Computed values

## FeN4 [P-1]
r2SCAN meta-GGA results
r2SCAN electron-phonon resistivity at room temperature in the lowest-resistivity direction: 27.10 μΩ·cm

## WMoS4 [P-6], (0001) surface
r²SCAN+rVV10 results
γ_surf: 0.16 J/m2

## bismuth tin telluride (Bi2SnTe4) [R-3m]
r²SCAN+rVV10 results
D_calc: 7.29 g/cm³
formation energy with respect to competing phases: 0 meV/atom
E_coh per atom: 2.93 eV per atom
experiment: density = 7.49 g/cm³ (trigonal, calculated from lattice parameters)

## MoO2F [P4/mmm]
r²SCAN+U results
ΔH_f: -2.13 eV per atom

## scandium vanadium carbide (Sc2VC2) [P-3m1], (10-12) slab
r2SCAN meta-GGA results
work function Φ: 3.20 eV

## chalcopyrite CuInS2 [I-42d]
HSE06 hybrid DFT results
net spin moment: 0.00 Bohr magnetons per atom

## beta-YF3
DD-RSH-CAM with spin-orbit coupling results
calculated VBM–CBM gap: 13.62 eV

## copper oxide (CuO) [C2/c]
r²SCAN+U results
volume: 10.6 Å³/atom
experiment: CuO (Cc): volume = 10.19 Å³/atom (diffraction)